DFT results

When unstrained MoS2 (2H, P63/mmc) is measured, the hole mass is 0.8 m_e (in the basal plane, 20 K, ARPES). According to LDA, 3R-MoS2 [R3m] (+2.4% uniaxial strain along [11-20]) has a reciprocal of the direction-averaged inverse hole effective mass of 0.627 m₀, an elastic strain energy of 6.519 meV per atom and an axial stress under uniaxial loading (tensile positive) of 5.042 GPa. At the PBE+D3(BJ) level, La2Na2SbCl5 [I4/mmm] (pressure: 2 GPa) shows a ΔV/V0 of -8.348 %. According to PBE, BaNi4Sn2 [I4/mcm] has a net magnetization of 0.00 μ_B/atom. At the PBEsol level, wurtzite aluminum monophosphide shows an average volume per atom of 20.5 Å³ per atom. At the PBEsol level, Mo3NbN4 [P-3m1] shows an average volume per atom of 10.0 Å³ per atom. In experiments on Pd2As (Cmc21), the volume is 14.98 Å³/atom (diffraction). According to PBE, Pd2As [Cmc2_1] has an average volume per atom of 15.9 Å³ per atom. According to PBEsol, fluorite-type CuAl2 [Fm-3m] (-3% (001) biaxial strain, out-of-plane dimension fixed) has a lowest zone-center optical phonon frequency (negative if imaginary) of 295.8 cm-1. At the SevenNet-l3i5 (machine-learned potential) level, Pb2HfBa3O9 [P4/mmm] shows a lowest zone-center optical phonon frequency (negative if imaginary) of 48.28 cm-1. Experiment gives Co2B (I4/mcm) a density of 8.05 g/cm³ (tetragonal) and a = 5.016, c = 4.22 Å (CuAl2 type, X-ray powder diffraction). At the PBEsol level, Co2B (dicobalt boride) [I4/mcm] shows a density ρ of 8.523 g/cm^3, a nearest-neighbor distance averaged over all atoms of 2.098 Å, a unit cell dimension a of 4.901 Å, a lattice constant c of 4.174 Å and an average Co-site bond length (15 nearest neighbors) of 2.429 Å. At the GLLB-SC level, antifluorite dilithium oxide (pressure: 6 GPa) shows a reciprocal of the direction-averaged inverse hole effective mass of 1.853 m₀. At the HSE06 level, an isolated sheet of GeSSe (in-plane strain: +3%, biaxial) shows a calculated direct gap Eg,dir of 1.488 eV. At the rSCAN level, TaP (tantalum monophosphide) [P-6m2] shows a mean density of states in a window of roughly ±0.2 eV centred on EF of 0.152 states/eV per atom and a Fermi-surface average of vF of 4.277 10⁵ m/s. At the PBE+D3(BJ) level, BiGaSe2Te [R3m] shows an average volume per atom of 26.6 Å³ per atom. At the PBEsol level, TiZrSr2O6 [Amm2] shows a formation energy per atom of -3.31 eV/atom. At the PBE level, NaK3Se2O6 [P-3] shows a calculated band gap of 4.41 eV. At the r2SCAN level, Ba3Al2Si2 [Immm] (-3% biaxial strain in the (100) plane) shows a first-shell Ba bond distance (max.) of 3.593 Å and a (100) out-of-plane strain of 1.151 %. At the GW (G0W0 from PBE) level, antifluorite diberyllium carbide (under uniaxial strain of +1.5% in the [110] direction) shows a calculated direct gap Eg,dir of 5.080 eV. According to SCAN, Ga2In2SeTe3 [Fmm2] ((001) in-plane biaxial strain of -2.25%) has a calculated band gap of 0.00 eV. According to r2SCAN0, spinel trigermanium tetranitride ((001) in-plane biaxial strain of +1.5%) has a calculated band gap of 4.15 eV. At the PBEsol level, CaLu2CrO6 [R-3] shows a formation energy per atom of -2.89 eV/atom. At the LDA level, α-MnTe [P63/mmc] (-3% uniaxial strain along [0001]) (remark: doubtful) shows a mean density of states in a window of roughly ±0.2 eV centred on EF of 0.363 states/eV per atom. According to PBE, Ag2PbO2 [C2/c] (-4.5% biaxial strain in the (001) plane, other dimensions held) has a conduction-band effective mass of 0.44 m₀. When Se (P3221) is measured, the band gap is 1.75 eV (hexagonal, approximate value, optical). At the HSE06@PBE level, trigonal elemental selenium shows a calculated band gap of 1.00 eV. At the PET-OMAD-S+D3(BJ) (machine-learned potential) level, InGaPSb [Pmm2] (-2.4% biaxial strain in the (001) plane) shows a lowest zone-center optical phonon frequency (negative if imaginary) of 47.44 cm-1.